NiCo7Ti4 in P2/m, #10, at 20 GPa by HSE06 hybrid DFT => volume 10.9 A^3/atom
Y3CuAl5 in P-62m by r2SCAN meta-GGA => volume 20.3 A^3/atom
Ni2TaSi2 in I4/mmm, #139 by BLYP => volume 13.6 A^3/atom
Hf4BN3 in Pm-3m, #221 by r2SCAN meta-GGA => volume 12.1 A^3/atom
CoMn3 in Pm-3m, #221 by LAK (remark: doubtful: a missing or small moment may come from starting with too little spin, or none) => volume 10.7 A^3/atom
Ga3AlSr2S4Se4 in Pm, #6 by r2SCAN meta-GGA => volume 25.5 A^3/atom
Zn3MgO4 in Cmmm, #65, -3.6% uniaxial strain along [100] by r2SCAN meta-GGA => volume 9.5 A^3/atom
ZnLiRbO2 in I-4m2, #119 by rMS-RPBEl => volume 15.1 A^3/atom
Ni3VSe4 in P-43m, #215 by optB88-vdW => volume 20.1 A^3/atom
V2Al in Cmcm, +2% biaxial strain in the (010) plane by PET-MAD-S 1.6 (machine-learned potential) => volume 14.0 A^3/atom
AlGa4N2P3 in R3m, #160 by r²SCAN+SOC => volume 16.5 A^3/atom
BaCaAuAg in Amm2 by r²SCAN+SOC => volume 30.3 A^3/atom
WTiV2C4 in Pmm2 by SevenNet-0 (machine-learned potential) => volume 9.8 A^3/atom
In4CuNi in P4/mmm, #123, at 1.5 GPa by r2SCAN meta-GGA => volume 19.7 A^3/atom
cubic barium metatitanate in Pm-3m, #221 by HSE06 hybrid DFT => volume 12.6 A^3/atom [experimental value: volume 13.61 Å³/atom (diffraction)]
WV4Ti in F-43m, #216 by HSE06 hybrid DFT => volume 14.1 A^3/atom
HgCdS2 in P-4m2, #115, at 2 GPa by GGA-PBEsol => volume 24.3 A^3/atom
Sr4S3Se in Pm-3m, #221 by r2SCAN meta-GGA => volume 28.4 A^3/atom
AuGeBi in P3m1 by WC => volume 23.5 A^3/atom
VLa2CaO6 in R-3, #148 by GGA-PBEsol => volume 13.0 A^3/atom
ZnSnSb2 in I-42d by HISS => volume 31.1 A^3/atom
Hg2SSe in P63mc, #186 by GGA-PBEsol => volume 27.1 A^3/atom
Al4N2PSb in Pm, #6, +1% uniaxial strain along [001] by GGA-PBEsol => volume 16.2 A^3/atom
In2Ir2YMg in P-3m1, #164 by BLYP => volume 21.3 A^3/atom
Zn3Ag2Mg in P6/mmm, #191 by HISS+SOC => volume 17.5 A^3/atom
Si4GeSn3 in P2, #3, +1.2% uniaxial strain along [001] by PET-MAD-S 1.6 (machine-learned potential) => volume 25.7 A^3/atom
Ru2Si in Fm-3m, at 4 GPa by optB88-vdW => volume 14.7 A^3/atom
ZnS (zinc monosulfide) in Pmmn, #59 by Stillinger-Weber (force field) => volume 23.6 A^3/atom [experimental value: ZnS (8-layer polytype, P63mc): volume 19.71 Å³/atom (diffraction)]
Ge3STe2 in Cm, #8 by GGA-PBEsol => volume 23.9 A^3/atom
AlAuS2 in C2/c, #15, -1.5% biaxial strain in the (001) plane by PBEsol+D3 => volume 18.0 A^3/atom
Sr4PbTe3Se2 in Cm by r2SCAN meta-GGA => volume 34.6 A^3/atom
Mg5CaSe6 in C2/m, #12, -1% biaxial strain in the (100) plane by r²SCAN+rVV10 => volume 20.9 A^3/atom